## Hg3BeS4 (I-42m, no. 121)
HSE06 hybrid DFT results
remark: without LO-TO splitting
ω_max(Γ): 494 cm-1

## BSi2P (I-42d, no. 122), pressurized to 8 GPa
PET-MAD-S 1.6 (machine-learned potential) results
remark: without LO-TO splitting
ω_max(Γ): 804 cm-1

## GaCuMn (P6_3/mmc, no. 194), +2.4% equibiaxial strain in (11-20), other strain components zero
SevenNet-l3i5 (machine-learned potential) results
remark: without LO-TO splitting
ω_max(Γ): 228 cm-1

## Sn7C (Pm, no. 6)
DFT (PBEsol) results
remark: without LO-TO splitting
ω_max(Γ): 523 cm-1

## NaGeAs (P3m1, no. 156)
PBEsol+D3 results
remark: without LO-TO splitting
ω_max(Γ): 273 cm-1

## Cs4HCl2Br (P2/m)
DFT (PBEsol) results
remark: without LO-TO splitting
ω_max(Γ): 414 cm-1

## Sn2LaMg (P4/mmm, no. 123)
optB88-vdW results
remark: without LO-TO splitting
ω_max(Γ): 183 cm-1

## ordered ZnS0.5Te0.5 (P3m1, no. 156), +2% uniaxial deformation along [11-20]
r2SCAN meta-GGA results
remark: without LO-TO splitting
ω_max(Γ): 325 cm-1

## GaInCdSe2Te2 (C2, no. 5)
r2SCAN+D4 results
remark: without LO-TO splitting
ω_max(Γ): 239 cm-1

## Pb4HgSTe4 (R-3m)
DFT (PBEsol) results
remark: without LO-TO splitting
ω_max(Γ): 181 cm-1

## ZnS (P6_3mc, no. 186)
r2SCAN meta-GGA results
remark: without LO-TO splitting
ω_max(Γ): 342 cm-1
observed: ZnS (F-43m): highest zone-centre phonon 278 cm⁻¹ (at 16 K, by Raman scattering)

## ordered In0.5Al0.5Zr3 (P4/mmm, no. 123)
DFT (PBEsol) results
remark: without LO-TO splitting
ω_max(Γ): 259 cm-1

## Ni2YSi2 (I4/mmm, no. 139), biaxially strained by +1% in the (110) plane
PET-OMAD-S (machine-learned potential) results
remark: without LO-TO splitting
ω_max(Γ): 380 cm-1

## Zr3C2N (I4/mmm)
r2SCAN meta-GGA results
remark: without LO-TO splitting
ω_max(Γ): 591 cm-1

## ordered Ba0.25Sr0.75S (P4/mmm, no. 123)
DFT-LDA results
remark: without LO-TO splitting
ω_max(Γ): 259 cm-1

## GaIn4P4Sb (Imm2, no. 44), pressurized to 4.5 GPa
DFT (PBEsol) results
remark: without LO-TO splitting
ω_max(Γ): 348 cm-1

## fluorite-type PtAl2 (Fm-3m), +2.4% uniaxial strain along [111], other dimensions held
HSE06 hybrid DFT results
remark: without LO-TO splitting
ω_max(Γ): 284 cm-1

## Sn2Ti2O7 (C2/m, no. 12)
DFT (PBEsol) results
remark: without LO-TO splitting
ω_max(Γ): 719 cm-1

## columbite-type SnO2, under +5.4% shear between [010] and [100]
r2SCAN+D3(BJ)-ATM results
remark: without LO-TO splitting
ω_max(Γ): 760 cm-1
observed: unstrained SnO2 (rutile, P42/mnm): highest zone-centre phonon 779.2 cm⁻¹ (powder, Raman)

## NiPtCo2Ru2 (P4/mmm, no. 123)
HSEsol results
remark: without LO-TO splitting
ω_max(Γ): 252 cm-1

## In2V2N (R-3m, no. 166)
PET-MAD-S 1.6 (machine-learned potential) results
remark: without LO-TO splitting
ω_max(Γ): 545 cm-1

## P2Se3 (P2_1/m, no. 11)
DFT (PBEsol) results
remark: without LO-TO splitting
ω_max(Γ): 360 cm-1

## AlW2 (I4/mmm, no. 139), constrained to the V2Al lattice
r2SCAN meta-GGA results
remark: without LO-TO splitting
ω_max(Γ): 390 cm-1

## Y3S2 (R-3m)
PET-OMat-S (machine-learned potential) results
remark: without LO-TO splitting
ω_max(Γ): 293 cm-1

## In5N2As3 (I-4m2, no. 119)
r2SCAN meta-GGA results
remark: without LO-TO splitting
ω_max(Γ): 475 cm-1

## Ga2Al2PBi3 (P3m1)
r2SCAN meta-GGA results
remark: without LO-TO splitting
ω_max(Γ): 402 cm-1

## Ta2Sr4O9 (P6_3/m, no. 176)
MACE-MPA-0 (machine-learned potential) results
remark: without LO-TO splitting
ω_max(Γ): 768 cm-1

## NbIrTiAl (F-43m)
HSE06 hybrid DFT results
remark: not the ground state; without LO-TO splitting
ω_max(Γ): 318 cm-1

## Li5NBr2 (Immm)
r2SCAN meta-GGA results
remark: without LO-TO splitting
ω_max(Γ): 655 cm-1

## K3NaS4O10 (Pm)
r2SCAN meta-GGA results
remark: without LO-TO splitting
ω_max(Γ): 1194 cm-1

## Al9Mo2Nb (Fmmm, no. 69)
HSE06 hybrid DFT results
remark: without LO-TO splitting
ω_max(Γ): 412 cm-1

## Ta3W2V (P4/mmm)
r2SCAN meta-GGA results
remark: without LO-TO splitting
ω_max(Γ): 237 cm-1